First-principles data

Experimentally, HfO2 (monoclinic, P21/c) has a smallest direct gap of 5.61 eV (powder, 300 K, diffuse reflectance). Within HSE06@PBE, o-hafnium oxide [Pca21] is found to have a calculated minimum vertical band gap of 6.585 eV. rhombohedral GaAlAsSb [R3m] was studied in PET-OMAD-S (machine-learned potential), where its mean atomic volume equals 25.9 Å³/atom.